Compound; Symmetry; System; measured; Method; Remark; Result
Co3Sn7(100) surface; Im-3m; -; -; PET-MAD, on structures that it relaxed and DFT didn't; on (100), nearest to Co and Sn; "dissociative adsorption barrier of gas-phase H2 (MLIP, on MLIP-relaxed structures) 0.55 eV; MLIP activation barrier Ea for dissociation of adsorbed H2 at MLIP-optimized geometries 1.40 eV; transition-state energy for H2 dissociation (MLIP energies and geometries) 0.55 eV; MLIP energy of adjacent coadsorbed H2 fragments (MLIP-relaxed structures) 0.15 eV"
Al2S2Se2Zn; C2; -; -; the study of doping limits (r2SCAN, against HSE06's band edges); -; "n-type Fermi-level pinning position below the conduction band edge 0.49 eV; p-type pinning level E_pin − E_VBM 0.98 eV; larger of the doping-limit offsets EC − E_lim(n) and E_lim(p) − EV 0.98 eV"
Mg2NSb(20-21) surface; P6_3/mmc; -; -; r²SCAN; -; surface energy per unit area 0.95 J m-2
CsCuLa2Se4; Cmcm; -; volume = 29.83 Å³/atom (diffraction); r2SCAN+rVV10; -; average volume per atom 30.0 Å³ per atom
AuSb2Sm; P4/nmm; -; -; r2SCAN+rVV10; 4f moments left out; magnetic moment per atom 0.00 μB per atom
Ag3Ti; P4/nmm; -; -; GGA-PBEsol; -; formation energy from the elements -0.04 eV atom⁻¹
AsNdTe; Pnma; -; -; r2SCAN+rVV10; -; bulk elastic modulus 68 GPa
Ag2GaInO4; P-3m1; -; -; r2SCAN+rVV10; -; "shear modulus 34 GPa; modulus of elasticity 95 GPa"
K3SbS4; Cmc21; -; -; r²SCAN; -; formation energy from the elements -1.07 eV atom⁻¹
Al4Ta11; P2/m; -; -; r²SCAN; -; "theoretical density 13.45 g/cm^3; energy relative to the most stable decomposition products 24 meV/atom; E_coh 6.97 eV atom⁻¹; Fermi-level density of states 0.64 per eV per atom"
ordered GaSb0.5P0.5; P-4m2; -; -; DD-r2SCANH with spin-orbit coupling; -; calculated band gap Eg 0.66 eV
CSnZr2 MAX phase(10-11) surface; P6_3/mmc; -; -; r²SCAN; -; surface energy per unit area 1.76 J m-2
As2K4Zn; R-3m; -; -; r2SCANh; -; "calculated smallest direct gap 1.60 eV; calculated E_gap with SO coupling 1.53 eV; theoretical density 2.42 g/cm^3; energy relative to the most stable decomposition products -63 meV/atom"
BiO4Zr; P-1; start: r²SCAN; -; GW (G0W0 from r2SCAN); -; calculated band gap Eg 2.49 eV
Ag8InLa7O16; R-3m; -; -; B3LYP; -; magnetic moment per atom 0.00 μB per atom
Mn5O8V; C2/m; -; -; r2SCAN+U; -; free energy of adsorption ΔG_ads of OH 0.28 eV